DFT results

Within DFT (PBEsol), Ba2PdS in Imma is found to have a volume of 32 Å³ per atom.
Ba2ZnBi2 in Ibam was studied in r2SCAN meta-GGA, where its volume equals 38 Å³ per atom. Experimentally, Ba2ZnBi2 (Ibam) has a volume of 36.96 Å³/atom (200 K, diffraction).
CaCdCu4O6 in Pmm2 (+1% (001) biaxial strain) was studied in DFT (PBEsol), where its volume equals 12 Å³ per atom.
C4H6I2N2Zn in Cmcm was studied in r2SCAN+D3(BJ), where its volume equals 17 Å³ per atom. Measurements on C4H6I2N2Zn (Cmcm) find a volume of 17.37 Å³/atom (220 K, diffraction).
aluminium sulphide (Al2S3) in Cm was studied in SevenNet-0 (machine-learned potential), where its volume equals 25 Å³ per atom.
carbon ditelluride (CTe2) in Pnma was studied in PBEsol+D3(BJ), where its volume equals 26 Å³ per atom.
Ag3Cu2F7 in I4/mmm (under 16 GPa) was studied in r2SCAN meta-GGA, where its volume equals 11 Å³ per atom.
Within AM05, YCdAl4 in F-43m is found to have a volume of 19 Å³ per atom.